First-principles data

PBEsol run on wurtzite zinc monoselenide (space group P6_3mc, No. 186) finished: lattice constant a = 3.976 Å, lattice constant c = 6.533 Å, density = 5.359 g/cm³, mean distance to the nearest neighbour = 2.439 Å [observed: a = 4.003, c = 6.54 Å (wurtzite), density 5.26 g/cm³ (wurtzite, 300 K)]
r2SCAN+rVV10 run on Mo-W compound MoW3 (space group P2/m, No. 10) finished: density of states within about 0.2 eV of the Fermi level = 0.421 states/eV per atom, mean Fermi velocity = 8.098 10⁵ m/s
RPBE run on potassium thallium iodide KTlI2 (space group P-3m1, No. 164) finished: formation energy = -1.17 eV/atom
PBEsol+D3 run on wurtzite zinc monosulfide, -0.75% (10-10) biaxial strain finished: hole mass (harmonic mean over directions) = 0.479 m_e, energy relative to the unstrained cell = 1.092 meV/atom, mean in-plane stress, positive in tension = -1.139 GPa [observed: unstrained ZnS (P63mc): hole mass 1.4 m_e (along c, top)]
PBEsol run on In-Al compound InAl2 (space group P-3m1, No. 164) finished: density of states within about 0.2 eV of the Fermi level = 0.418 states/eV per atom, mean Fermi velocity = 13.03 10⁵ m/s
PBEsol run on Al2AsP (space group R3m, No. 160), +1% (0001) biaxial strain finished: strain normal to the (0001) plane = -0.541 %
PBE run on molybdenum vanadium nitride MoVN2 (space group P4/mmm, No. 123) finished: mean Fermi velocity = 4.312 10⁵ m/s
PBE run on MgS2SeZn2 (space group P3m1, No. 156) finished: elastic constant C13 = 36.06 GPa, elastic constant C33 = 110.2 GPa, elastic constant C44 = 19.97 GPa
LDA run on Y3AlN4 (space group R-3m) finished: volume = 12.5 Å³/atom
r2SCAN run on LaTiSO6 (space group P312) finished: density of states within about 0.2 eV of the Fermi level = 0.428 states/eV per atom
PBEsol run on barium niobium oxide BaNbO3 (space group Pm-3m, No. 221), at 20 gigapascals finished: volume = 12.4 Å³/atom [observed: BaNbO3 (Pm-3m) at ambient pressure: volume 13.18 Å³/atom (diffraction)]
r2SCAN run on aluminum scandium nitride AlSc4N5 (space group R-3m, No. 166), +1% (0001) biaxial strain finished: strain normal to the (0001) plane = -0.385 %